DFT results

crystal; symmetry; case; method; cell volume per atom [Å³ per atom]; lab value
BaIn2Se4; I422; -; r2SCAN+SOC; 32; -
Sc3P2Se; Immm; -; DFT (PBEsol); 19; -
ScAu2Sn; P4/mmm; -; HISS+SOC; 19; -
Ga2AlTe3; C2/m; -1.2% uniaxial strain along [010]; r2SCAN+D3(BJ); 31; -
Ta6TeS3; Amm2; -; vdW-DF3-opt2; 19; -
Ti2S; P63/mmc; -; r2SCAN+SOC; 16; Ti2S (Pnnm): volume 14.72 Å³/atom (diffraction)
SrZnInGa2; Imm2; -; HSE06 hybrid DFT; 23; -
BAl2PAs2; Immm; -; HSE06 hybrid DFT; 16; -
Ca2InGaAs2; P4mm; at p = 3 GPa; HSE06 hybrid DFT; 25; -
In2B2PSbAs2; Pm; -; r2SCAN meta-GGA; 21; -
wurtzite zinc selenide; P63mc; -; PET-MAD-S 1.6 (machine-learned potential); 23; volume 22.39 Å³/atom (diffraction)
BC8 silicon; -; at p = 1.5 GPa; SCC-DFTB (tight binding); 18; Si (Ia-3) at ambient pressure: volume 18.26 Å³/atom (diffraction)
BaPtZnIn; R3m; uniaxial strain ∥ [0001]: +0.75%; DFT (PBEsol); 26; -
SnGe; R-3m; ε_biax = +2% in the (0001) plane; PET-OMat-S (machine-learned potential); 31; -
NaCa2AsO; P4/mmm; -; DFT-LDA; 18; -
RbNaH2; Amm2; -; DFT-LDA; 18; -